First-principles data

hexagonal lithium peroxide(112̄0) (7.9 Å slab) was studied in HSE06@PBE, where its theoretical band gap equals 4.0 eV. When bulk LiO (P63/mmc) is measured, the optical gap is 3.0 eV (powder, 295 K, UV/Vis diffuse reflectance).
Within LDA, SiGe₅N₈ (space group Pm, no. 6) (remark: doubtful: it includes the strain energy of another functional's geometry) is found to have a Si₃N₄–Ge₃N₄ mixing energy (P63/m endmembers as reference) of 10.47 meV/atom.
Within GGA-PBEsol, the (11-20) surface of RuIr (space group P-6m2) (9.5 Å film) is found to have a theoretical band gap of 0.0 eV.
Sn at the Al position (11-fold site) in Al₃Pt₂ (space group P3̄m1, no. 164) ((0001)-oriented, in-plane biaxial strain of -0.8%, 1 of 27 sites doped) was studied in GGA-PBE (remark: doubtful: it includes the strain energy of another functional's geometry), where its substitutional energy equals 1.5 eV.
In₂SbBi(112̄0) (space group R3m, no. 160) (9.5 Å slab) was studied in PW91, where its EA equals 3.8 eV.
Within GGA-PBEsol, GaInP₂(112̄0) (space group P3m1, no. 156) (8.1 Å slab) is found to have a theoretical band gap of 1.6 eV. As measured, GaInP2 (phase not stated) has a band gap of 1.83 eV (p-type).
Within PBE+D3(BJ), a two-dimensional structure of Ga₂Te₂ClI (space group P2/m, no. 10) (2-layer) is found to have an EA of 4.1 eV.
Within PET-MAD-S 1.6 (machine-learned potential), a neutral vacant Se site (next to 3 W) in WHfS₂Se₂ (space group P3m1, no. 156) (24-atom supercell, elemental reference states) (remark: doubtful: it includes the strain energy of another functional's geometry) is found to have a formation enthalpy of 3.9 eV.
Within r²SCAN, the (110) surface of Li2SiO3 (space group Cmc21) (9.2 Å film) is found to have a theoretical lowest direct bandgap of 5.254 eV.
Within SevenNet-0 (machine-learned potential), Ru2NbVO8 (space group Immm) is found to have a K0 of 192 GPa.
P at the N position (next to 4 Nb and 2 Ta) in NbTaN₂ (space group Pmm2, no. 25) (1 out of 16) was studied in SevenNet-l3i5 (machine-learned potential), where its substitutional energy equals 2.3 eV.
Within rev-vdW-DF2, a two-dimensional structure of TaHfSe₄ (space group P2/m, no. 10) (2-layer) is found to have an E_vac − EF of 5.0 eV.